First-principles data

[AM05] magnesium silicide Mg2Si in No. 225: G_H = 46.36 GPa, Young's modulus (Voigt–Reuss–Hill average) = 109.8 GPa, C11 = 122.0 GPa, C12 = 26.11 GPa, C44 = 45.34 GPa [expt.: shear modulus 47.6 GPa (single crystal, isotropic average of measured single-crystal elastic constants), Young's modulus 120 GPa (antifluorite), C11 121 GPa, C12 22 GPa (300 K), C44 46.4 GPa]
[r2SCAN] GeIn2S2Te2 in Imm2 (remark: doubtful: it includes the strain energy of another functional's geometry): E_f = -0.29 eV per atom